DFT results

ordered Ge0.75Si0.25 in P3m1, uniaxial [1-100] strain of +2.4%, laterally clamped by Tersoff (force field) → strain-induced change in total energy 6.191 meV atom⁻¹, σ_uniaxial (tensile > 0) 3.712 GPa
Cd6S5Se in P3m1 by optB88-vdW → calculated VBM–CBM gap 0.6 eV
InAl2N3 in Cmc21 by HSE06@PBE → calculated VBM–CBM gap 3.3 eV
MoSSe, sheet, under an in-plane biaxial strain of +1% by r2SCAN → CBM effective mass 0.44 m₀
Pd3Au3Sb2 in R-3m by rev-vdW-DF2 (remark: doubtful: it includes the strain energy of another functional's geometry) → formation energy from the elements -0.1 eV atom⁻¹
ordered WSe1.5Te0.5, sheet, under an in-plane biaxial strain of +2% by r2SCAN+rVV10 (remark: doubtful) → E_vac − E_CBM 4.2 eV
ordered W0.5Mo0.5S1.75Se0.25 in Cm, biaxially strained by +2.4% in the (100) plane, cell otherwise fixed by PBE+D3(BJ) → calculated VBM–CBM gap 0.7 eV
ZnHfTa2O8 in P2 by HSE06@PBE → calculated direct band gap 5.713 eV
gadolinium niobate in Cmmm by PBE → atomic volume 14 Å³/atom
HfSnS2Se2 in P3m1, -1.5% strain applied along the [11-20] axis by GW (G0W0@PBE) → calculated VBM–CBM gap 1.3 eV
ordered Ta0.5Nb0.5Co2 in P-3m1 by PBE → formation energy from the elements -0.2 eV atom⁻¹
MnGeSSe in Pm by rev-vdW-DF2 → ρ_calc 4.995 g cm⁻³, mean nearest-neighbour (NN) spacing 2.570 Å, cell parameter a 3.858 Å, length of lattice vector b 3.824 Å, c 10.75 Å, interaxial angle β in the conventional cell 90.05 deg
Sr4Bi3 in I-43d by PBE → cell parameter a 10.21 Å, ρ_calc 6.106 g cm⁻³, mean nearest-neighbour (NN) spacing 3.416 Å, shortest bond length from Bi to its first coordination sphere 3.416 Å, d_max from Bi to its first coordination shell 3.656 Å [measured: a = 10.101 Å (single crystal, single-crystal X-ray diffraction)]
ordered In0.5Sc0.5N in P3m1 by LDA (remark: doubtful) → ⟨ε∞⟩ 7.257
AgGaSeTe in P4/mmm by r2SCAN → calculated VBM–CBM gap 0.0 eV
MgGeZnO3 in P3m1 by PBEsol → atomic volume 13 Å³/atom
half-Heusler ScNiSb in F-43m by PBE → calculated direct band gap 1.187 eV
TaNbW2Mo2 in Amm2, +1% uniaxial strain along [010] by PBEsol → D(E) averaged from about 0.2 eV below to about 0.2 eV above EF 0.488 states/eV per atom, strain-induced change in total energy 1.434 meV atom⁻¹, σ_uniaxial (tensile > 0) 2.770 GPa
ordered Ge0.1Si0.9 in I-4m2, -1.6% strain applied along the [100] axis by SevenNet-l3i5 (machine-learned potential) → atomic volume 21 Å³/atom
TaTi2VSi4 in Pmmm by PET-OMat-S (machine-learned potential) (remark: without LO-TO splitting) → top zone-centre optical mode 401 cm-1
Ba3Sn2O7 in I4/mmm by r2SCAN → CBM effective mass 0.37 m₀
ordered Hf0.5Zr0.5SiO4 in C222, uniaxial [100] strain of +1%, laterally clamped by PBE (remark: without LO-TO splitting) → top zone-centre optical mode 853 cm-1 [measured: unstrained Hf0.5Zr0.5SiO4 (alloy, I41/amd): highest zone-centre phonon = 1014 cm⁻¹ (Raman spectroscopy)]
In2GaSb3 in Imm2 by AM05 → atomic volume 33 Å³/atom
ordered Zr0.2Ti0.8N in Immm by r2SCAN → atomic volume 10 Å³/atom